Compound  Symmetry  System  experimental value  Theory  Remark  Result
SnGe2SeTe2  P3m1  -  -  HSE06@PBE  -  computed maximum gap around the Fermi energy 0.775 eV; computed energy gap between occupied and unoccupied states 0.775 eV
indium monobromide (InBr)  Cmcm  Te_Br center, 1-in-12 replacement  undoped InBr (Cmcm): band gap = 2.13 eV (single crystal, 2 K, wavelength-modulated absorption)  r2SCAN  -  computed maximum gap around the Fermi energy 0.998 eV; computed energy gap between occupied and unoccupied states 0.000 eV
Ta2O5  Cmmm  W substituting for Ta, 1 in 8  undoped Ta2O5 (phase not stated): band gap = 4.2 eV (300 K)  rVV10  -  computed maximum gap around the Fermi energy 2.044 eV; computed energy gap between occupied and unoccupied states 0.000 eV
SiGe  R3m  under +0.5% of biaxial strain in the (0001) plane ({111} on the underlying cubic axes)  Si0.5Ge0.5 (alloy, amorphous): optical gap = 1.43 eV (film, hydrogenated a-Si,Ge:H, about 50 at.% Ge, magnetron sputtered, Tauc plot)  PBE  -  computed maximum gap around the Fermi energy 0.442 eV; computed energy gap between occupied and unoccupied states 0.442 eV
HfGe2SiO8  Cmmm  Vac_O (q = 0) center (next to 2 Ge and 1 Si), 24 atoms per supercell  -  HSE06@PBE  -  computed maximum gap around the Fermi energy 2.141 eV; computed energy gap between occupied and unoccupied states 2.141 eV
wurtzite gallium mononitride  P6_3mc  Vac_N (q = 0) center, biaxially strained by +2% in the (0001) plane, cell of 36 atoms  undoped GaN (hexagonal, P63mc): band gap = 3.44 eV (298 K)  PBE  -  computed maximum gap around the Fermi energy 2.041 eV; computed energy gap between occupied and unoccupied states 0.000 eV
La2Y2Lu2O9  P3m1  -  -  HSE06+D3(BJ)-ATM  -  computed maximum gap around the Fermi energy 5.172 eV; computed energy gap between occupied and unoccupied states 5.172 eV
CdHgZn2S4  P3m1  Vac_S (q = 0) center (next to 3 Hg and 1 Zn), biaxially strained by +2.4% in the (0001) plane, cell of 32 atoms  -  HSE06@PBE  -  computed maximum gap around the Fermi energy 1.752 eV; computed energy gap between occupied and unoccupied states 1.752 eV
Pb2SnS2Se  P3m1  S_Pb (q = 0) center (next to 3 S and 3 Se), 24 atoms per supercell  -  HSE06@PBE  -  computed maximum gap around the Fermi energy 0.595 eV; computed energy gap between occupied and unoccupied states 0.595 eV
defect chalcopyrite CdAl2Te4  -  Zn_Al center (site 2 of 2), 1-in-10 replacement  -  HSE06  -  computed maximum gap around the Fermi energy 2.084 eV; computed energy gap between occupied and unoccupied states 0.056 eV; largest on-site spin moment 0.069 μ_B
cadmium monosulfide (CdS)  P6_3mc  -  CdS (phase not stated): band gap = 2.5 eV (macroscopic crystal)  r2SCAN  -  computed maximum gap around the Fermi energy 1.563 eV; computed energy gap between occupied and unoccupied states 1.563 eV
ordered Cs0.5K0.5Cl  P2_1/m  Cs_K (q = 0) center, 32 atoms per supercell  -  HSE06  -  computed maximum gap around the Fermi energy 5.861 eV; computed energy gap between occupied and unoccupied states 5.861 eV
Li4PbSe2I2  P4/mmm  Pb_I (q = 0) center (4-fold site), 36 atoms per supercell  -  r2SCAN  doubtful  computed maximum gap around the Fermi energy 0.554 eV
ScAsSe2Te  R3m  P_Te center, 1-in-7 replacement  -  PBE+D3(BJ)  -  computed maximum gap around the Fermi energy 0.413 eV; computed energy gap between occupied and unoccupied states 0.000 eV
ScInGa2O6  P-3m1  -  -  HSE06  -  computed maximum gap around the Fermi energy 3.831 eV; computed energy gap between occupied and unoccupied states 3.831 eV
Cd2PI  P3m1  -  -  HSEsol  -  computed maximum gap around the Fermi energy 0.833 eV; computed energy gap between occupied and unoccupied states 0.833 eV
MgCdHgTe3  Imm2  -  -  HSEsol  -  computed maximum gap around the Fermi energy 1.297 eV; computed energy gap between occupied and unoccupied states 1.297 eV
M'-type yttrium orthotantalate  -  La_Y center, 1-in-4 replacement  YTaO4 (P2/c): optical gap = 5.1 eV (at an unstated temperature, from absorption and luminescence, on a powder)  PBE0@PBE  -  computed maximum gap around the Fermi energy 6.611 eV; computed energy gap between occupied and unoccupied states 6.611 eV
CsCNS  Pnma  Sb substituting for S, 25% Sb  -  PBE  -  computed maximum gap around the Fermi energy 2.559 eV; computed energy gap between occupied and unoccupied states 0.149 eV
ordered Si0.875Ge0.125  Cm  -  -  HSE06@PBE  -  computed maximum gap around the Fermi energy 0.951 eV; computed energy gap between occupied and unoccupied states 0.951 eV
Rb2K2OBr2  Imm2  Ba_K center (6-fold site), Ba doping level: 25%  -  LAK  doubtful  computed maximum gap around the Fermi energy 1.009 eV
KLiSnN2  P-4m2  -  -  PBEsol  -  computed maximum gap around the Fermi energy 0.583 eV; computed energy gap between occupied and unoccupied states 0.583 eV
In2GaAl2N5  R3m  -  -  PBE  -  computed maximum gap around the Fermi energy 0.774 eV; computed energy gap between occupied and unoccupied states 0.774 eV
YScInN3  P3m1  Sc_In (q = 0) center, 24 atoms per supercell  -  r2SCANh  -  computed maximum gap around the Fermi energy 2.022 eV; computed energy gap between occupied and unoccupied states 2.022 eV